Task: estimate the GGA-PBEsol result for EuGaAl3 (I-4m2) (+1% biaxial strain in the (001) plane) (remark: doubtful).
Answer: density of states within about 0.2 eV of the Fermi energy 0.373 states/eV per atom and spin polarization P close to the Fermi level 36.34 %

Task: estimate the GGA-PBEsol result for tetragonal As2BaNi2 (+2.4% [110] uniaxial strain, lateral dimensions fixed).
Answer: density of states within about 0.2 eV of the Fermi energy 0.741 states/eV per atom, elastic strain energy 3.178 meV per atom and uniaxial stress (tension positive) 2.287 GPa

Task: estimate the GGA-PBEsol result for AsBCa (C2/m) (biaxially strained by -3.6% in the (001) plane).
Answer: density of states within about 0.2 eV of the Fermi energy 0.700 states/eV per atom, elastic strain energy 14.96 meV per atom and direction-averaged in-plane stress σip (positive for tension) -2.948 GPa

Q: What does GGA-PBEsol give for BaCuO5RuY (P4mm)?
A: The density of states within about 0.2 eV of the Fermi energy is 0.421 states/eV per atom, the spin polarization P close to the Fermi level is -0.22 % and the largest single-site spin moment (m_max) is 0.271 μB.

Q: What does DFT-LDA give for Ti3NbC4 (P-43m) (+2% uniaxial strain along [110], other dimensions held)?
A: The density of states within about 0.2 eV of the Fermi energy is 0.417 states/eV per atom, the elastic strain energy is 4.152 meV per atom and the uniaxial stress (tension positive) is 5.121 GPa.

Q: What does TPSS give for TiTaCo6 (P4/mmm) (+4.5% biaxial strain in the (100) plane)?
A: The density of states within about 0.2 eV of the Fermi energy is 0.919 states/eV per atom, the spin polarization P close to the Fermi level is -83.12 % and the largest single-site spin moment (m_max) is 1.260 μB.

Q: What does revTPSS give for CoRuSi4 (R-3m) (pressure: 10 GPa)?
A: The density of states within about 0.2 eV of the Fermi energy is 0.294 states/eV per atom.

Task: estimate the GGA-PBEsol result for Hf3TiC4 (Pmmm) (-2% biaxial strain in the (001) plane).
Answer: density of states within about 0.2 eV of the Fermi energy 0.144 states/eV per atom, elastic strain energy 17.26 meV per atom and direction-averaged in-plane stress σip (positive for tension) -12.06 GPa

Q: What does vdW-DF-cx give for θ-CuGa2 (P4/mmm)?
A: The density of states within about 0.2 eV of the Fermi energy is 0.266 states/eV per atom and the mean magnitude of the group velocity on the Fermi surface is 10.82 10⁵ m/s.

As measured, unstrained Pd3Fe (ordered AuCu3 type, Pm-3m) has an ordered moment of 2.73 μB (for Fe).
Q: What does WC give for Pd3Fe (C2/m) (on the lattice of Ni3Fe)?
A: The density of states within about 0.2 eV of the Fermi energy is 1.038 states/eV per atom, the mean magnitude of the group velocity on the Fermi surface is 3.557 10⁵ m/s, the spin polarization P close to the Fermi level is -0.52 % and the largest single-site spin moment (m_max) is 2.435 μB.

Task: estimate the GGA-PBEsol result for KNi2Se2 (I4/mmm) (+1.6% biaxial strain in the (001) plane).
Answer: density of states within about 0.2 eV of the Fermi energy 1.046 states/eV per atom, elastic strain energy 1.975 meV per atom and direction-averaged in-plane stress σip (positive for tension) 1.006 GPa

Task: estimate the LAK result for CInLa3 (Pm-3m).
Answer: density of states within about 0.2 eV of the Fermi energy 0.513 states/eV per atom

Task: estimate the GGA-PBEsol result for CoAg (P63/mmc) (on the lattice of CoPd).
Answer: density of states within about 0.2 eV of the Fermi energy 1.138 states/eV per atom, mean magnitude of the group velocity on the Fermi surface 2.955 10⁵ m/s, spin polarization P close to the Fermi level -74.36 % and largest single-site spin moment (m_max) 1.662 μB

Q: What does GGA-PBEsol give for Mo2CoS4 (C2/m)?
A: The density of states within about 0.2 eV of the Fermi energy is 0.521 states/eV per atom.

Task: estimate the PBE+D3(BJ) result for SeTeZr (P-6m2) (at the lattice parameters of MoSeTe).
Answer: density of states within about 0.2 eV of the Fermi energy 0.787 states/eV per atom

Q: What does GGA-PBEsol give for fluorite-type CoSi2 (biaxially strained by -2% in the (001) plane)?
A: The density of states within about 0.2 eV of the Fermi energy is 0.338 states/eV per atom, the mean magnitude of the group velocity on the Fermi surface is 7.460 10⁵ m/s, the elastic strain energy is 7.283 meV per atom and the direction-averaged in-plane stress σip (positive for tension) is -4.626 GPa.